DFT results

PBEsol predicts that a neutral Li interstitial in Li6AgZn (space group R-3m) (32-atom cell, from the pure elements) has a ΔE_f of 0.85 eV.
PET-OMAD-S (machine-learned potential) predicts that orthorhombic InAlMg₄B₁₂ (space group No. 71) has a bulk elastic modulus of 164 GPa.
r2SCAN gives orthorhombic PtPd₃SiGe₃ (space group No. 44) a density of 10.22 g/cc, a nearest-neighbor distance averaged over all atoms of 2.516 Å, a lattice parameter a of 4.920 Å, a unit-cell parameter b of 4.940 Å, a c-axis length of 10.16 Å and a mean bond length at the Pd site for 6-fold coordination of 2.585 Å.
SevenNet-l3i5 (machine-learned potential) predicts that Ge (space group Ia-3) has a V/N of 22.0 A^3/atom. As measured, Ge (Fd-3m) has a volume of 22.63 Å³/atom (298 K, diffraction).
PBEsol gives monoclinic ordered Ga₀.₂₅Al₀.₇₅As (space group No. 6) a bulk elastic modulus of 72 GPa.
PBEsol gives the (112̄0) surface of hexagonal Y₂MgC₂ (space group No. 187) (5.6 Å thick film) a near-Fermi-level density of states (DOS, window half-width ≈ 0.2 eV) of 0.548 states/eV per atom.
LDA gives the (110) surface of orthorhombic ordered Hf₀.₅Ti₀.₅O₂ (space group No. 26) (7.1 Å thick film) a computed minimum direct energy gap of 3.452 eV.
r2SCAN+D3(BJ) predicts that monoclinic GaAlInSbAs₂ (space group No. 5) (remark: doubtful: it includes the strain energy of another functional's geometry) has a formation enthalpy of -0.34 eV atom⁻¹.
PBEsol gives the (100) surface of orthorhombic ordered Zr₀.₅Ti₀.₅O₂ (space group No. 31) (5.8 Å thick film) an IP of 7.55 eV.
PBE+D3 predicts that the (100) surface of Ga3N2As (space group I-4m2) (7.0 Å film) has a computed E_gap of 0.00 eV.
HSE06@PBE gives a free-standing 2D crystal of rhombohedral ordered InSe₀.₅S₀.₅ (space group No. 160) (1 layer thick) (remark: doubtful) an E_vac − E_CBM of 4.08 eV.
PBE predicts that TaNbC (space group P2/m) (under +1% of biaxial strain in the (001) plane ({10-10} on the underlying hexagonal axes)) has a near-Fermi-level density of states (DOS, window half-width ≈ 0.4 eV) of 0.377 states/eV per atom.
HSE06 gives a neutral Sn-on-Se antisite (next to 2 Sn and 1 Zr) in a sheet of Sn2ZrPtS4Se4 (36-atom cell) (remark: doubtful: the step to a band edge, which was taken from another method's bands, may not hold here) an E_vac − E_CBM of 4.72 eV.
PBEsol gives Bi2ScAlO6 (space group R3) a lattice parameter a of 5.536 Å, a c-axis length of 13.78 Å, a density of 7.978 g/cc, a nearest-neighbor distance averaged over all atoms of 2.019 Å and a mean bond length at the Bi site for 6-fold coordination of 2.405 Å.
PBE0@PBE predicts that a free-standing 2D crystal of rhombohedral WSTe (space group No. 160) (2-layer) has a computed E_gap of 1.19 eV.
LDA gives the (110) surface of L10 ZnNi (7.5 Å thick film) an E_vac − E_F of 4.51 eV.
PBE predicts that V_{In}× (next to 3 As and 1 P) in rhombohedral Ga₂In₂PAs₃ (space group No. 160) (32-atom cell, μ_i = μ_i(pure element)) has a ΔE_f of 2.78 eV.
PBE gives Na_{Ca} (5-fold site) in tetragonal BiAlCa₄ (space group No. 99) (1 out of 16) a substitutional energy of 0.53 eV.
RPBE gives triclinic SnSiGe₂O₈ (space group No. 2) (remark: doubtful: it includes the strain energy of another functional's geometry) an energy relative to the composition-weighted average of SnGeO₄ and SiGeO₄ in their P21/c forms of -14.06 meV/atom.
r2SCAN gives the (100) surface of orthorhombic IrSbTe (space group No. 29) (6.4 Å thick film) an IP of 4.99 eV.
r2SCAN gives a free-standing 2D crystal of Ga₂Ni₂S₄BrCl₃ a net spin moment of 0.03 μB per atom.
PBEsol predicts that the (11-20) surface of Ti2SiGe (space group P-6m2) (3.5 Å film) has an E_vac − E_F of 4.47 eV.
LDA predicts that a free-standing 2D crystal of monoclinic SbGaSe₂Te (space group No. 8) (2-layer) (remark: doubtful) has an E_vac − E_F of 4.79 eV.
LDA gives a sheet of rhombohedral graphite (C) (space group R-3m) (3 layers) a cleavage energy of 0.15 J/m2.
PBEsol gives rhombohedral ordered NiGe₀.₂₅Si₀.₇₅ (space group No. 146) a V/N of 11.5 A^3/atom.
HSEsol gives C_{Ge} (site 4 of 5) in orthorhombic ordered Si₀.₁₂₅Ge₀.₈₇₅ (space group No. 38) (1 out of 28) a computed energy separation between the highest filled and lowest empty states of 0.093 eV.
PBE+D3(BJ) gives Te substituting for Sb in Ga2AsSb (space group P3m1) (1 in 9) (remark: doubtful: it includes the strain energy of another functional's geometry) a substitutional energy of 0.02 eV.
PBEsol gives the (111) surface of antifluorite Be₂B (10.6 Å thick film) a near-Fermi-level density of states (DOS, window half-width ≈ 0.2 eV) of 0.306 states/eV per atom.
PBE predicts that the (112̄0) surface of rhombohedral ordered InP₀.₅As₀.₅ (space group No. 166) (9.8 Å thick film) (remark: doubtful: it includes the strain energy of another functional's geometry) has a specific surface energy of 0.53 J/m2.
revPBE predicts that the (001) surface of C49 TiSi₂ (space group No. 63) (8.9 Å thick film) (remark: doubtful: it includes the strain energy of another functional's geometry) has a specific surface energy of 1.44 J/m2.
HSE06@PBE predicts that the (100) surface of stishovite (SiO₂) (space group No. 136) (10.5 Å thick film) has a computed E_gap of 6.55 eV. When bulk SiO2 (P42/mnm) is measured, the optical gap is 8.75 eV (single crystal, 290 K, optical absorption threshold).
PBE gives the (100) surface of MnP-type PdSi (8.3 Å thick film) a near-Fermi-level density of states (DOS, window half-width ≈ 0.2 eV) of 0.384 states/eV per atom.